DFT results

In experiments on ZnO (P63mc), the band gap is 3.24 eV (powder, diffuse reflectance). According to PBE0@PBE, rock-salt zinc(II) oxide (Fm-3m) has a calculated Eg (direct) of 4.048 eV. When MgTiO3 (geikielite, R-3) is measured, the band gap is 3.7 eV. At the mBJ level, magnesium metatitanate (I4/mcm) shows a calculated Eg (direct) of 3.187 eV. According to GW (G₀W₀@PBEsol), AlBN2 (Pmm2) (at 6 GPa) has a calculated Eg (direct) of 4.193 eV. According to r2SCANh, ordered Sc0.5Al0.5N (P4/mmm) has a calculated Eg (direct) of 1.843 eV.